Task: estimate the GGA-PBEsol result for rhombohedral CaPd₂Sb (#166).
Answer: room-temperature resistivity 28.4 micro-ohm cm

Task: estimate the r2SCAN+rVV10 result for trigonal zinc diiodide (ZnI₂) (#164) (using the ZnAt₂ cell parameters).
Answer: calculated smallest direct gap 2.729 eV
When unstrained ZnI2 (I41/acd) is measured, the band gap is 4.75 eV.

Q: What does HSE give for rhombohedral ordered ZnS₀.₂Se₀.₈ (#160) (-2.4% isotropic strain within the (112̄0) plane)?
A: The calculated band gap Eg is 2.55 eV.
In the lab, ZnS0.2Se0.8 (P63mc) shows a band gap of 2.84 eV (nanostructure, UV-vis absorption edge).

Task: estimate the r²SCAN result for monoclinic ordered In₀.₂₅Ga₀.₂₅Al₀.₅P₀.₅Sb₀.₅ (#3) (-1.2% isotropic strain within the (001) plane) (remark: without LO-TO splitting).
Answer: highest-frequency Γ mode without LO–TO splitting 385 1/cm

Q: What does GGA-PBEsol give for trigonal CsGeSbI₆ (#149)?
A: The GH is 3.46 GPa, the Hill-averaged Young's modulus is 9.30 GPa, the C11 is 17.35 GPa, the C12 is 8.59 GPa and the C13 is 7.85 GPa.

Q: What does GGA-PBEsol give for hexagonal Sc₂CSe (#194) (remark: doubtful)?
A: The room-temperature resistivity is 48.0 micro-ohm cm.

Q: What does LAK give for FeSnSi (I4/mmm)?
A: The calculated band gap Eg is 0.00 eV.

Q: What does GGA-PBEsol give for trigonal Fe₂Co₃Si (#164)?
A: The V/N is 10.8 A^3/atom.

Task: estimate the HSE result for tetragonal Nb₂Pt (#129).
Answer: electronic density of states near the Fermi level (within about 0.4 eV) 0.642 states/eV per atom

Task: estimate the rVV10 result for SnWS2Se2 (P-6m2).
Answer: formation energy per atom -0.30 eV atom⁻¹

Task: estimate the HSE result for cubic NaYOsH₆ (#216) (under an applied pressure of 8 GPa).
Answer: calculated band gap Eg 4.26 eV

Task: estimate the r²SCAN result for hexagonal YTeF (#186).
Answer: hole conductivity effective mass (directional harmonic mean) 0.658 m0

Q: What does LDA give for orthorhombic HfNbGe₂ (#44)?
A: The formation energy per atom is -0.27 eV atom⁻¹.

Q: What does GGA-PBEsol give for trigonal Ba₃Se₂Te (#164)?
A: The low-frequency dielectric constant is 13.6.

Q: What does HSE give for cubic niobium(II) oxide (NbO) (#221) (under uniaxial strain of -0.5% in the [111] direction)?
A: The softest optical mode frequency at q = 0 (negative if unstable) is 138.8 1/cm.

Q: What does r²SCAN give for NbIrCo (P63/mmc) (+3.6% uniaxial strain along [11-20], other dimensions held)?
A: The electronic density of states near the Fermi level (within about 0.2 eV) is 0.780 states/eV per atom, the E(ε) − E(0) is 24.81 meV per atom and the axial stress under uniaxial loading (tensile positive) is 15.24 GPa.

Q: What does r2SCAN+D3(BJ) give for ThOHBr (R-3m)?
A: The hole conductivity effective mass (directional harmonic mean) is 0.815 m0.

Q: What does LDA (VWN) give for orthorhombic ordered Ba₀.₅Sr₀.₅Rh₂GeAs (#38)?
A: The electronic density of states near the Fermi level (within about 0.4 eV) is 0.472 states/eV per atom.

Q: What does PET-OMAD-S (machine-learned potential) give for hexagonal aluminium monoselenide (AlSe) (#194) (remark: doubtful: it includes the strain energy of another functional's geometry)?
A: The formation energy per atom is -0.43 eV atom⁻¹.

Q: What does PET-OMat-S (machine-learned potential) give for monoclinic MgHg₂S₃ (#9)?
A: The formation energy per atom is -0.55 eV atom⁻¹.

Task: estimate the vdW-DF2 result for tetragonal TiIr₂In (#123).
Answer: V/N 17.4 A^3/atom

Task: estimate the HSE result for tetragonal SrPb₃O₄ (#107).
Answer: CBM effective mass 0.41 m0

Task: estimate the SCAN result for cubic CuAl₃ (#223).
Answer: V/N 14.8 A^3/atom

Q: What does HSEsol give for tetragonal In₄N₂PAs (#82) (+3% isotropic strain within the (001) plane)?
A: The calculated smallest direct gap is 0.220 eV, the E(ε) − E(0) is 12.39 meV per atom and the mean in-plane stress σ∥ (positive = tensile) is 3.148 GPa.

Task: estimate the PET-OMAD-S (machine-learned potential) result for orthorhombic TlPS₃ (#71).
Answer: formation energy per atom -0.33 eV atom⁻¹

Q: What does GGA-PBEsol give for monoclinic ordered Sc₂Te₁.₇₅S₁.₂₅ (#5)?
A: The formation energy per atom is -1.50 eV atom⁻¹.

Task: estimate the r²SCAN result for hexagonal LiBaBi (#194).
Answer: ρ 5.837 g/cc, average nearest-neighbor distance 3.161 Å, unit-cell parameter a 5.007 Å, unit-cell edge length c 9.258 Å and average distance from the Bi site to its 3 nearest neighbors 2.891 Å
As measured, it has a = 4.992 Å (single crystal, 200 K, single-crystal X-ray diffraction).

Q: What does HSE12+SOC give for CsKPtC2 (P3m1)?
A: The highest Gamma-point phonon wavenumber of the calculated cell is 1912 1/cm.

Task: estimate the HSE result for YZrCu2Al2 (P-6m2) (remark: without LO-TO splitting).
Answer: highest-frequency Γ mode without LO–TO splitting 319 1/cm

Task: estimate the GGA-PBEsol result for trigonal ZrMn₂O₆ (#162) (remark: not the ground state).
Answer: softest optical mode frequency at q = 0 (negative if unstable) 192.8 1/cm

Task: estimate the GGA-PBEsol result for tetragonal ordered Mg₀.₅Cd₂.₅Pt₂Au (#139).
Answer: V/N 16.9 A^3/atom

Q: What does PET-OMat-S (machine-learned potential) give for tetragonal ZnNi₂Ga (#123)?
A: The V/N is 12.2 A^3/atom.